{"compound": "Mn1 O2", "space_group": "Fd-3m, No. 227", "system": "spin-polarized, FM", "method": "LDA+U", "net magnetic moment [μB/atom]": 1.00}
{"compound": "Y2Sc2InN5", "space_group": "P1", "system": "P1 order with 63% unlike pairs", "method": "LDA", "remark": "doubtful: it includes the strain energy of another functional's geometry", "formation energy [eV/atom]": -1.70}
{"compound": "Mg4ReN4", "space_group": "P-43m", "method": "PBEsol", "lattice constant a [Å]": 4.818, "density [g/cm³]": 5.040, "mean distance to the nearest neighbour [Å]": 2.065, "shortest distance from Mg to its first shell of neighbours [Å]": 2.109, "longest distance from Mg to its first shell of neighbours [Å]": 2.409}
{"compound": "1T-NbSe2", "space_group": "P-3m1", "method": "PBE+D3(BJ)", "lowest optical phonon at the zone centre (negative if imaginary) [cm⁻¹]": 150.7}
{"compound": "Cd2 Ce1 In3 Rh1", "space_group": "P-4m2, No. 115", "method": "PBE", "net magnetic moment [μB/atom]": 0.11}
{"compound": "ordered Si0.25Ge0.75", "space_group": "P-4m2, No. 115", "system": "biaxially strained by -2% in the (001) plane", "method": "GFN1-xTB (tight binding)", "volume [Å³/atom]": 23.2}
{"compound": "cubic BSb", "method": "PBEsol", "volume [Å³/atom]": 17.8}
{"compound": "Mo2S3Se", "space_group": "P3m1", "method": "PBEsol", "mean electron effective mass [m_e]": 0.56}
{"compound": "Cd3BeS2Se2", "space_group": "Cmm2", "method": "r²SCAN", "bulk modulus [GPa]": 62}
{"compound": "C54-TiSi2", "method": "LDA", "volume [Å³/atom]": 13.6, "measured": "volume 14.14 Å³/atom (diffraction)"}
{"compound": "Si3 Ti3 V2", "space_group": "P6_3/mcm, No. 193", "system": "biaxially strained by -1% in the (10-10) plane", "method": "PBEsol", "lattice constant c [Å]": 4.842, "density [g/cm³]": 4.953, "mean distance to the nearest neighbour [Å]": 2.502, "shortest distance from V to its first shell of neighbours [Å]": 2.421, "longest distance from V to its first shell of neighbours [Å]": 2.532, "strain normal to the (10-10) plane [%]": 0.686}
{"compound": "MnFe", "space_group": "P4/mmm", "system": "+0.8% uniaxial strain along [001]", "method": "PBEsol", "remark": "doubtful", "lattice constant a [Å]": 2.416, "lattice constant c [Å]": 3.461, "density [g/cm³]": 9.103, "mean distance to the nearest neighbour [Å]": 2.416, "shortest distance from Fe to its first shell of neighbours [Å]": 2.416, "longest distance from Fe to its first shell of neighbours [Å]": 2.432}